Computed values

LaNaSe4Sr2 (space group P2/m) by PBEsol+D3 → calculated bandgap 1.30 eV
Na4H3F (space group I4/mmm) by r²SCAN+SOC → calculated bandgap 4.61 eV
Ca2LaO6Ru (space group P-1) by LDA (remark: not the ground state) → net spin moment 0.30 μ_B/atom
NaSnGaF6 (space group P3) by r²SCAN+rVV10 → Voigt–Reuss–Hill shear modulus 18.12 GPa, VRH Young's modulus 46.02 GPa, second-order elastic constant C11 81.99 GPa, second-order elastic constant C12 37.26 GPa, second-order elastic constant C13 12.34 GPa
wurtzite aluminum arsenide, -3.6% uniaxial strain along [0001] by DD-PBE0 → calculated smallest direct gap 1.869 eV; vs experimental value: unstrained AlAs (F-43m): smallest direct gap 3.02 eV (298 K, at zone centre)
ZnAl2Se4 (space group P-42m), +0.75% uniaxial strain along [110] by HSE06 (remark: doubtful: the differences between the cells may be largely numerical noise or rounding) → elastic strain energy 0.420 meV per atom
AlCuSeTe (space group Cc) by PET-OMAD-S (machine-learned potential) → ΔE_f -0.43 eV/atom
GaIn2Sn3Sr2Zn2 (space group C2) by PBEsol → D(E) averaged from about 0.2 eV below to about 0.2 eV above E_F 0.293 states/eV per atom, Voigt–Reuss–Hill shear modulus 17.11 GPa, VRH Young's modulus 45.86 GPa, ν_H 0.340, polycrystalline longitudinal sound velocity 3.345 km/s, shear sound speed (polycrystalline) 1.647 km/s
Cu3SbTe4 (space group C2/m) by MACE-MPA-0 (machine-learned potential) → Voigt–Reuss–Hill shear modulus 11.37 GPa, VRH Young's modulus 31.40 GPa, highest Gamma-point phonon wavenumber of the calculated cell 181.4 cm⁻¹, ν_H 0.381, polycrystalline longitudinal sound velocity 2.897 km/s, shear sound speed (polycrystalline) 1.270 km/s
AgCd5Pd2 (space group Cmmm) by PBEsol → ΔE_f -0.24 eV/atom
Mg2V2O7 (space group C2/m) by PBEsol → volume per atom 12.0 A^3/atom; vs experimental value: Mg2V2O7 (P-1): volume 12.13 Å³/atom (diffraction)
gallium vanadate (GaVO4) (space group F-43m) by LDA+U (remark: doubtful) → conduction-band effective mass 5.27 mₑ
Ag3AuInSn (space group P3m1) by PBEsol (remark: without LO-TO splitting) → maximum zone-center phonon frequency (no LO-TO splitting) 142 cm⁻¹
AlMo2Nb2W (space group Cm) by PET-MAD-S 1.6 (machine-learned potential) → volume per atom 16.3 A^3/atom
MoPd3 (space group I4/mmm) by HSE06 → elastic Debye temperature θ_D 393.9 K
ordered SnS0.25Se0.25Te0.5 (space group R-3m), at 6 GPa by HSE06 → volume per atom 26.0 A^3/atom